Computed values

Formula & Symmetry & Case & Method & Remark & Volume [Å³/atom] & measured \\
\hline
intermetallic NbNi$_{2}$Fe & #123 & - & r²SCAN & - & 12.8 & - \\
In$_{2}$Al$_{2}$AsSb$_{3}$ & #42 & - & GGA-PBEsol & - & 30.1 & - \\
Cu4O3 & I41/amd & -1.5% uniaxial strain along [100] & r²SCAN & - & 11.8 & unstrained Cu4O3 (I41/amd): volume 12.09 Å³/atom (diffraction) \\
intermetallic Ni$_{3}$Rh$_{5}$ & #123 & - & GGA-PBEsol & - & 12.4 & - \\
intermetallic Y$_{2}$Zn$_{2}$Cu & #12 & - & PET-OMat-S (machine-learned potential) & - & 20.9 & - \\
Cd4GeSiO8 & P2/m & - & GGA-PBEsol & - & 11.2 & - \\
Hf5Cd4Al & P4/mmm & +0.5% biaxial strain in the (001) plane & r²SCAN & - & 20.4 & - \\
Ti$_{6}$Ga$_{2}$O (titanium gallium oxide) & #225 & - & MACE-MPA-0 (machine-learned potential) & - & 15.1 & - \\
intermetallic MoFeIr$_{2}$ & #47 & - & GGA-PBEsol & not the ground state & 13.7 & - \\
SnGeSSe & #11 & +1% (001) biaxial strain & r²SCAN+rVV10 & - & 24.6 & - \\
NiWO$_{4}$ (nickel tungsten oxide) & #13 & -2% (010) biaxial strain & GGA-PBEsol & - & 10.2 & unstrained NiWO4 (P2/c): volume 10.65 Å³/atom (diffraction) \\
BaCdO$_{2}$ (barium cadmium oxide) & #129 & - & LDA & - & 17.0 & BaCdO2 (Pnma): volume 16.86 Å³/atom (diffraction) \\